First-principles data

Formula; Symmetry; System; Theory; Remark; Mean electron mass [m_e]; observed
Ga₅AlP₂As₄; R3, #146; under an applied pressure of 4 GPa; GGA-PBEsol; -; 0.14; -
cubic SrTiO3; Pm-3m; +2.4% uniaxial strain along [110], other dimensions held; GGA-PBEsol; -; 0.55; SrTiO3 (Pm-3m): electron mass 1.5 mₑ (a cyclotron mass, at a low temperature, by quantum oscillations, on electron-doped single crystals)
ZnSn₃O₄; P4mm, #99; -; PBE+D3(BJ); -; 0.49; -
W₃MoS₄Se₄; Pm, #6; -0.75% uniaxial deformation along [010]; PBE+D3(BJ); doubtful; 0.61; -